Simulation summary

According to r2SCAN meta-GGA, the neutral V_Si defect in A15 trimolybdenum silicide (32-atom cell) has a mean outward NN displacement Δr around the defect of -0.028 Å and a maximum atomic displacement in the host lattice of 0.028 Å. According to DFT (PBE), the (11-20) surface of MoSi3C4 (P3m1) (4.7 Å film) has a nearest-neighbor distance averaged over all atoms of 1.843 Å, a slab thickness between the outermost nuclei of 3.316 Å and a shortest interatomic distance of 1.774 Å. At the DFT-LDA level, the (110) surface of HfTiN2 (P4/mmm) (4.3 Å film) shows a nearest-neighbor distance averaged over all atoms of 2.091 Å, a slab thickness between the outermost nuclei of 2.269 Å and a shortest interatomic distance of 2.067 Å. Experiment gives GeI2 (P-3m1) a band gap of 2.59 eV (optical measurement). At the rev-vdW-DF2 level, germanium diiodide (R-3m) shows a calculated Eg (direct) of 1.929 eV.